Simulation summary

crystal	space group	case	method	remark	result	lab value
rutile tungsten dioxide	No. 136	(001)-oriented surface, thickness t = 6.8 Å	PBE	-	mean distance to the nearest neighbour 1.942 Å; distance between the film's outermost nuclei 5.232 Å; shortest distance between two atoms 1.911 Å	-
Hf3Si2	No. 127	(100)-oriented surface, thickness t = 7.0 Å	LDA	doubtful: it includes the strain energy of another functional's geometry	surface energy 2.68 J/m²	-
rock-salt lanthanum arsenide	-	-	PBEsol	-	volume 28.5 Å³ per atom	volume = 29.09 Å³/atom (diffraction)
CoLaSi	-	(100) film, ~8 Å thick, indexed on the ordered crystal's axes	PBEsol	-	lattice constant a 3.994 Å; lattice constant b 7.178 Å; mean distance to the nearest neighbour 2.437 Å; height between the outermost atoms 6.333 Å	-
tetragonal rutile vanadium dioxide	-	(100)-oriented surface, thickness t = 9.2 Å	PET-OMat-S (machine-learned potential)	-	surface energy 1.03 J/m²	-
ordered Sn0.5Ge0.25Si0.25	No. 160	(11-20)-oriented surface, 6.4 Å film with H-terminated surfaces	HSE06	-	electron affinity 3.18 eV	-
bismuthinite (bismuth sulfide)	-	sheet, 2-layer	HSE06@PBE	-	calculated smallest direct gap 2.049 eV	Bi2S3 (Pnma): smallest direct gap = 1.7 eV (electrodeposited film)
Al4B4N4AsP3	No. 187	-	HSE06	-	calculated band gap 0.37 eV	-